WRh4Pt4 in I4/mmm
functional: DFT (r2SCAN)
calculated Eg^SOC: 0.00 eV

HfZrPd2 in Amm2
functional: DFT (r2SCAN)
calculated Eg^SOC: 0.00 eV

Li4Ni3SnO8 in C2/m
functional: hybrid DFT (HSE06)
calculated Eg^SOC: 1.73 eV

Zr6IrIn2 in P-62m
functional: DFT (r2SCAN)
calculated Eg^SOC: 0.00 eV

YbAs in Fm-3m
functional: DFT (r2SCAN)
calculated Eg^SOC: 0.00 eV
experimental value: band gap 0 eV (a metal, no gap)

Hf2TaAl in P4/mmm
functional: DFT (r2SCAN)
calculated Eg^SOC: 0.00 eV

HfTiN2 in P63/mmc
functional: hybrid DFT (HSE06)
calculated Eg^SOC: 0.00 eV

Zr4IrSi in P4/mcc
functional: DFT (r2SCAN)
calculated Eg^SOC: 0.00 eV

HfZr5Co6 in Immm
functional: DFT (r2SCAN)
calculated Eg^SOC: 0.00 eV

SrPt2Cu3 in P6/mmm
functional: DFT (r2SCAN)
calculated Eg^SOC: 0.00 eV

Tl4Nd3DyS8 in R-3m
functional: hybrid DFT (HSE06)
remark: 4f levels left out
calculated Eg^SOC: 2.05 eV

Pu3Ga4Al7 in C2/m
functional: DFT (r2SCAN)
calculated Eg^SOC: 0.00 eV

WMo3 in Pm-3n
functional: DFT (r2SCAN)
calculated Eg^SOC: 0.00 eV

AuSb4 in P21/c
functional: hybrid DFT (HSE06)
calculated Eg^SOC: 0.00 eV

HfFe4B4 in P42/nmc
functional: DFT (r2SCAN)
calculated Eg^SOC: 0.00 eV

TlEu2Se3 in Immm
functional: r2SCAN+rVV10
calculated Eg^SOC: 0.00 eV